HSE run on RhZnSb (F-43m), (110) surface, 8.6 Å film finished: calculated band gap Eg = 0.00 eV
r²SCAN run on tetragonal Zn₂OS (I4̄2d), (110) facet, film thickness 7.0 Å finished: calculated band gap Eg = 2.19 eV; vs experimental value: ZnO0.5S0.5 (alloy): band gap 2.6 eV (films by pulsed laser deposition and ALD)
r²SCAN+D3(BJ) run on MgSc4PdCu2 (R-3m), (11-20) surface, 4.7 Å film finished: calculated band gap Eg = 0.00 eV
TPSS run on monoclinic indium(III) sulfide (Cm), sheet, 2 ML finished: calculated band gap Eg = 1.50 eV; vs experimental value: bulk In2S3 (beta, tetragonal, I41/amd): band gap 2.0 eV (single crystal, optical absorption)
HSE run on B4P3As (I-42m) finished: calculated band gap Eg = 1.91 eV
HSE run on tetragonal barium gallium aluminum telluride BaGaAlTe₄ (P4/nbm), (100) facet, film thickness 4.2 Å finished: calculated band gap Eg = 2.65 eV
BEEF-vdW run on orthorhombic Au-Ag-In compound AuAg₄In (Cmmm) finished: calculated band gap Eg = 0.00 eV
PBEsol+D3(BJ) run on antifluorite dimagnesium carbide finished: calculated band gap Eg = 0.68 eV
r²SCAN run on tetragonal NaK₂SbO₄ (I4̄) finished: calculated band gap Eg = 3.31 eV
SOGGA run on tetragonal zirconium lead oxide ZrPbO₄ (I4₁/a), (110) facet, film thickness 5.5 Å finished: calculated band gap Eg = 0.72 eV
LDA run on tetragonal Ga₈As₅N₃ (I4/mmm) finished: calculated band gap Eg = 0.00 eV
HSE run on rhombohedral W-Pd compound WPd₄ (R3̄m) finished: calculated band gap Eg = 0.00 eV
r²SCAN run on cubic IrPTe (P2₁3) finished: calculated band gap Eg = 1.11 eV
HSE run on orthorhombic barium trisulfide (Aea2), (100) facet, film thickness 3.4 Å finished: calculated band gap Eg = 2.11 eV; vs experimental value: BaS3 (P-421m): band gap 2.51 eV (nanostructure, diffuse reflectance)
GGA-PBEsol run on monoclinic strontium copper bismuth sulfide SrCuBiS₃ (P2₁/m), (010) facet, film thickness 3.9 Å finished: calculated band gap Eg = 1.45 eV
r²SCAN run on orthorhombic titanium iron silicide TiFeSi (Pnma), (010) facet, film thickness 7.7 Å finished: calculated band gap Eg = 0.00 eV
r²SCAN run on LuYO4 (Cm), (010) surface, 7.3 Å film finished: calculated band gap Eg = 3.18 eV
HSE run on tetragonal W-Pd-Cu compound WPd₃Cu₂ (P4/mmm), (110) facet, film thickness 5.9 Å finished: calculated band gap Eg = 0.00 eV
HISS run on Yb-Pb compound YbPb₃, (111) film, thickness ~8 Å, In replacing the outermost Pb atoms finished: calculated band gap Eg = 0.00 eV
mBEEF run on K2AuIBr4 (C2/m) finished: calculated band gap Eg = 0.83 eV
OFR2 run on Ga2Al3O8 (C2/m) finished: calculated band gap Eg = 0.00 eV
r²SCAN run on rhombohedral magnesium zirconate (R3̄), (101̄1) facet, film thickness 8.8 Å finished: calculated band gap Eg = 4.21 eV
DD-RSH-CAM run on orthorhombic scandium tantalate (Pnc2) finished: calculated band gap Eg = 6.09 eV
HSE run on CaHfS3 (Pnma), (100) surface, 10.4 Å film finished: calculated band gap Eg = 2.70 eV